Calculated properties

With PBEsol, we obtain for a (100) surface slab of zinc oxide (about 11 Å thick, with Cd for the outermost Zn) a mean distance to the nearest neighbour of 1.945 Å, a height between the outermost atoms of 9.651 Å and a distance from a replaced site to the nearest atom of the rest of the film of 2.045 Å.
Calculations on ZrTiGe2Si2 (P2) with MACE-MPA-0 (machine-learned potential) yield a bulk modulus of 129 GPa.
With MACE-MPA-0 (machine-learned potential), we obtain for the Va_N^{0} defect (next to 3 Ge and 1 Mg) in trigonal magnesium germanium nitride (P3m1) (36-atom cell, from the pure elements) a defect formation energy of 1.72 eV.
Calculations on a (100)-oriented surface of tetragonal ordered AlAs0.8Sb0.2 (I-4m2) (8.2 Å film) with HSE06 yield a calculated band gap of 1.42 eV.
With PBE, we obtain for a (11-20)-oriented surface of rhombohedral GdEuO2 (R3m) (7.7 Å film) a largest spin moment on one atom of 6.680 μB.
Calculations on the Bi_Si defect (site 5 of 5) in monoclinic ordered Ge0.5Si2.5N4 (Pm) (1 in 15) with PBE (remark: doubtful) yield a substitution energy of 7.56 eV.
With r²SCAN, we obtain for the Va_Al^{0} defect in hexagonal Nb6AlSiC4 (P-6m2) (48-atom cell) a density of states within about 0.4 eV of the Fermi level of 0.377 states/eV per atom.
With PBEsol, we obtain for alpha-CsCl (Pm-3m) an energy of formation of -2.01 eV per atom. Experimentally, it has a formation enthalpy of -443.04 kJ/mol (298 K).
With SevenNet-0 (machine-learned potential), we obtain for tetragonal Zn2CdSb2P4 (P-42m) (remark: doubtful: the cell and its end members may not have kept one structure) an energy of mixing from Zn3Sb2P4 and Cd3Sb2P4 in the P-43m structure of -9.227 meV/atom.
Calculations on C54-titanium disilicide with PBEsol yield a volume of 13.8 Å³ per atom. As measured, it has a volume of 14.14 Å³/atom (diffraction).
Calculations on the (010) surface of Ta2NbN3 (Imm2) (4.5 Å film) with r²SCAN yield a density of states within about 0.2 eV of the Fermi level of 0.575 states/eV per atom.
Calculations on rhombohedral ordered GaP0.5As0.25Sb0.25 (R3m) with MACE-MPA-0 (machine-learned potential) yield a shear modulus (Hill average) of 33.33 GPa, a Young's modulus (Hill average) of 85.42 GPa, an elastic constant C11 of 111.2 GPa, an elastic constant C12 of 41.32 GPa, an elastic constant C13 of 38.32 GPa and an elastic constant C33 of 128.4 GPa.
With PW91, we obtain for HgMg4ZnS4Se2 (Cm) (remark: doubtful: it includes the strain energy of another functional's geometry) an energy of mixing from HgZn5S4Se2 and HgMg5S4Se2 in the Cm structure of 9.117 meV/atom.
Calculations on the Ti_Sr^{0} defect in tausonite (STO) (40-atom cell, from the pure elements) with MACE-MPA-0+D3(BJ) (machine-learned potential) yield a defect formation energy of 4.75 eV.
Calculations on PdSe2 (Pa-3) with PBEsol (remark: doubtful: the average over energy may be far from the value at the Fermi level itself, and can even change the other way) yield a density of states within about 0.4 eV of the Fermi level of 0.554 states/eV per atom.
Calculations on orthorhombic bismuth oxyselenide (Fmmm) with MACE-MPA-0 (machine-learned potential) yield a volume of 19.1 Å³ per atom. Experiment gives Bi2O2Se (I4/mmm) a volume of 18.49 Å³/atom (diffraction).
Calculations on the Va_Al^{0} defect (next to 3 P and 1 Sb) in trigonal Al3PAsSb (P3m1) (24-atom cell) with r²SCAN (remark: doubtful: the moment doesn't fit the electron count, so bands are partly filled on this k-mesh) yield a net spin moment of the cell of 1.443 μB and a largest spin moment on one atom of 0.261 μB.
Calculations on the Va_Ga^{0} defect (site 3 of 7) in triclinic ordered In0.125Ga0.875As (P1) (32-atom cell) with HSEsol (remark: doubtful: the moment doesn't fit the electron count, so bands are partly filled on this k-mesh) yield a calculated widest gap near the Fermi level of 0.653 eV, a calculated gap between filled and empty levels of 0.000 eV, a net spin moment of the cell of 0.500 μB and a largest spin moment on one atom of 0.080 μB.
With HSE06@PBE, we obtain for a (100)-oriented surface of tetragonal BSbO4 (I-4) (9.6 Å film) a calculated band gap of 4.46 eV.
Calculations on Pb3MgSe2Te2 (R-3m) with PBEsol0 yield a calculated widest gap near the Fermi level of 1.292 eV and a calculated gap between filled and empty levels of 1.292 eV.
Calculations on rhombohedral ZrSn3S8 (R-3m) with PBEsol yield a bulk modulus of 39 GPa.
With HSE06@PBE, we obtain for a (110)-oriented surface of rock salt sodium bromide (Fm-3m) (12.6 Å film) an ionization potential of 6.83 eV.
With MACE-MPA-0 (machine-learned potential), we obtain for the Va_Si^{0} defect in C-type lutetium pyrosilicate (33-atom cell, from the pure elements) a defect formation energy of 15.27 eV.
With PET-OMAD-S (machine-learned potential), we obtain for InGaSb2 (P3m1) a bulk modulus of 44 GPa.